{"formula": "stannite Cu₂HgSiTe₄", "case": "+1% biaxial strain parallel to (110)", "xc": "HISS+SOC", "volume [A^3/atom]": 28.2}
{"formula": "monoclinic GeS", "sg": "P2₁/m, #11", "xc": "DFT-LDA", "volume [A^3/atom]": 18.8, "lab value": "GeS (Pnma): volume 20.48 Å³/atom (diffraction)"}